First-principles data

GaO (gallium monoxide) in Pbca | HSE06 | computed least direct gap 3.23 eV
Cs2MgBeCl6 in Fm-3m | time-dependent LDA | main peak of electron energy loss by TDDFT 22.3 eV
KAgCl2 in P4/mmm | r²SCAN+rVV10 | net magnetic moment 0.00 μB per atom
TmRu3B2 in P6/mmm | r²SCAN, at 300 K with vibrations | volume at 300 K with vibrations by r2SCAN 13.03 Å³ per atom [measured: volume = 12.97 Å³/atom (diffraction)]
ScZrRh5P2 in P4/mmm, wavelength: 450, thickness: 10 | PBEsol | least plasma energy over polarisations 2.96 eV | reflectance at 450 nm 56 % | plasmonic quality −ε1/ε2 at 450 nm 0.14 | lightness L* 80 | redness a* 0.00 | yellowness b* 1
BaNiSn2 in Cmcm | r²SCAN, for the best-conducting or the mean polarisation | energy of the lowest plasmon for the best-conducting or the mean polarisation 11.42 eV
GaRhO3 in C2/m | r2SCAN | density 6.66 g/cm³ | energy above competing phases 30 meV/atom | cohesive energy 4.82 eV/atom
Na2(BF4)(BH4) in P-42m | r2SCAN | formation energy -1.75 eV per atom
Ca3Cu2O4Cl2 in I4/mmm | r2SCAN | width of the clear window above the lowest plasmon 0.00 eV | width of the hyperbolic range of photon energy 1.17 eV | chroma C* 14 | lightness L* 37 | redness a* 13 | yellowness b* 4
ordered Mg0.5Zn0.5Ag in Fm-3m | r2SCAN | volume 16.6 Å³ per atom [measured: volume = 16.78 Å³/atom (diffraction)]
cryolite-type Na3LuF6 | r²SCAN, of the electrons alone, at long wavelengths | refractive index 1.398 | birefringence 0.012
SrTiCl6 in R-3 | r²SCAN+rVV10 | formation energy -2.23 eV per atom
CaMgRhH6 in F-43m | linear response in r²SCAN | electron-phonon coupling λ 1.35
K2Ti(BO3)2 in R-3m | r2SCAN | mean electron effective mass 1.74 electron masses
KCe(BO3)(TeO3) in R3 | HSE06 | computed least direct gap 3.30 eV
LaMgZn2 in Fm-3m | r2SCAN | phonon-limited resistivity at 300 K along the best direction in r2SCAN 18.30 μΩ cm | ratio of the highest to the lowest resistivity by direction in r2SCAN 1 | phonon-limited resistivity at 77 K by Ziman's formula in r2SCAN 3.53 μΩ cm | rise of the phonon-limited resistivity with temperature at 300 K in r2SCAN 0.35 % per K | Drude lifetime of the electrons at 300 K in r2SCAN 10.4 fs | plasma energy in r2SCAN 5.08 eV
GaSbO4 (gallium antimonate) in Cmmm | r²SCAN+rVV10 | density 6.62 g/cm³ | energy above competing phases -102 meV/atom | cohesive energy 4.74 eV/atom [measured: GaSbO4 (tetragonal, P42/mnm): density = 6.54 g/cm³ (powder, experimental density)]
Ag6CdSb in Pmm2 | r2SCAN | net magnetic moment 0.00 μB per atom
In2O2ICl in Pmm2 | r²SCAN+rVV10 (remark: or more) | hole mass in the heaviest direction 50 mₑ
Nb2Pd in Fmmm | r²SCAN+rVV10 | formation energy -0.25 eV per atom
LuRu2Si2 in I4/mmm | r2SCAN | formation energy -0.93 eV per atom
BaSiO3 (barium metasilicate) in Cmc2_1 | r²SCAN+rVV10 | volume 15.8 Å³ per atom
YbF2 (ytterbium(II) fluoride) in P-62m | r2SCAN | volume 12.8 Å³ per atom
Li3AgH2 in P-3m1 | vdW-DF3-opt2 | volume 10.8 Å³ per atom
SrPtSb-type BaPtAs | r2SCAN | width of the hyperbolic range of photon energy 0.52 eV | chroma C* 17 | lightness L* 76 | redness a* 0.00 | yellowness b* 17 | least plasma energy over polarisations 1.33 eV
MgRh4Al3 in Im-3m | PBEsol | net magnetic moment 0.00 μB per atom
TlSeCl in P1 | r²SCAN+rVV10 | net magnetic moment 0.00 μB per atom
RuPSe in P2_1/c | r2SCAN | formation energy -0.54 eV per atom
Mg3MoN4 in I-43m | r2SCAN | net magnetic moment 0.00 μB per atom
Bi(BF4)F2 in P2_1 | r²SCAN+rVV10 | volume 12.6 Å³ per atom
BiAuO2 in Cmcm | r2SCAN | density 10.26 g/cm³ | energy above competing phases 259 meV/atom | cohesive energy 3.45 eV/atom
Li4Sr3Mg13P4 in P4/nmm | r²SCAN, for the best-conducting or the mean polarisation | energy of the lowest plasmon for the best-conducting or the mean polarisation 12.72 eV